Calculated properties

Crystal  Symmetry  Theory  Volume [Å³ per atom]  experiment
Bi2 La1 Li3  P$\bar{3}$m1  HSE06  24.2  volume = 24.06 Å³/atom (200 K, diffraction)
K2PbGeBr6  R3  HSE06  37.6  -